First-principles data

We ran optB86b-vdW on a nanosheet of MnPS3 (remark: not the ground state) and found that its net spin moment is 0.92 μB per atom.
We ran WC on a nanosheet of CrSBr (uniaxial strain εyy = +2.4%, y in-plane and ⊥ shortest lattice vector) and found that its net spin moment is 1.00 μB per atom.
We ran DFT (LDA) on CoAg (space group P-6m2) (under uniaxial strain of -3.6% in the [11-20] direction, other dimensions fixed) and found that its net spin moment is 0.79 μB per atom.
When Heusler MnCo2Ge (external pressure of 8 GPa) is calculated with DFT (LDA), the net spin moment is 1.24 μB per atom. In the lab, MnCo2Ge (Fm-3m) at ambient pressure shows a saturation moment per atom of 1.278 μB (saturation magnetisation).
When Re2SeTe3 (space group P3m1) is calculated with DFT (PBE), the net spin moment is 0.08 μB per atom.
We ran DFT (PBE) on Heusler Co2FeSi and found that its net spin moment is 1.30 μB per atom. In the lab, it shows a saturation moment per atom of 1.477 μB (L2_1, 10.2 K).
We ran LDA (VWN) on La2FeScO6 (space group R-3) (+3% axial strain in the [0001] direction) and found that its net spin moment is 0.50 μB per atom.
When Zr4Cr2C3N3 (space group P4mm) (FM spin arrangement) is calculated with SCAN (remark: doubtful: the cell isn't fully relaxed), the net spin moment is 0.23 μB per atom.
When LiPtCoF6 (space group Cc) is calculated with DFT (r2SCAN), the net spin moment is 0.00 μB per atom.
When BaMnPbSb (space group Imm2) is calculated with DFT (PBEsol), the net spin moment is 0.01 μB per atom.
We ran revPBE on MnGeO4 (space group Cmmm) (remark: not the ground state) and found that its net spin moment is 0.50 μB per atom.
We ran DFT (PBEsol) on Nb2VCN2 (space group I4mm) and found that its net spin moment is 0.00 μB per atom.
We ran DFT (PBEsol) on Mn2Fe2CoNi3 (space group P4mm) (external pressure of 10 GPa) (remark: doubtful) and found that its net spin moment is 0.90 μB per atom.
We ran DFT (PBEsol) on CrB-type MnB and found that its net spin moment is 0.87 μB per atom. In experiments on it, the saturation moment per atom is 0.77 μB (10 K, vibrating-sample magnetometry).
When NiTa2O6 (space group P-1) (biaxially strained by -2% in the (001) plane) is calculated with DFT (PBEsol), the net spin moment is 0.22 μB per atom.
When SrNi2Ta2O9 (space group Cmc2_1) is calculated with PBE+U, the net spin moment is 0.14 μB per atom.